Simulation summary

PBE predicts that MnSnTa2O8 [C2/m] has a cell volume per atom of 15 A^3/atom. SevenNet-0 (machine-learned potential) gives CdSiCS [P3m1] (-0.5% uniaxial strain along [0001]) (remark: without LO-TO splitting) a top zone-centre optical mode of 673 cm⁻¹. PBEsol predicts that thortveitite-type In₂O₇Si₂ (biaxially strained by +1% in the (001) plane) (remark: doubtful) has a hole effective mass (harmonic mean over directions) of 1.978 m_e. PBEsol gives CdHgSe₄Zn₂ [P3m1] (at the lattice parameters of CdHgZn₂S₄) a hole effective mass (harmonic mean over directions) of 0.160 m_e. non-SCC DFTB (tight binding) gives low quartz (O₂Si) (under 3 GPa pressure) a cell volume per atom of 11 A^3/atom. Experiment gives O2Si (P3121) at ambient pressure a volume of 12.58 Å³/atom (diffraction). r2SCAN gives SnF2 [Fm-3m] a theoretical min. direct gap of 3.748 eV. LDA gives TiVP2 [Imm2] (+2.4% biaxial strain in the (010) plane, other dimensions held) a ΔE vs. the undeformed cell of 17.96 meV atom⁻¹ and an average in-plane normal stress (+ tensile, − compressive) of 8.118 GPa. PBE gives SSeSnZn [P3m1] (remark: doubtful: the cell is unstable against strain in DFT) a single-crystal elastic constant C11 of 58.02 GPa, a single-crystal elastic constant C12 of 24.76 GPa, a single-crystal elastic constant C13 of 18.25 GPa, a single-crystal elastic constant C33 of 36.05 GPa and a single-crystal elastic constant C44 of -12.23 GPa.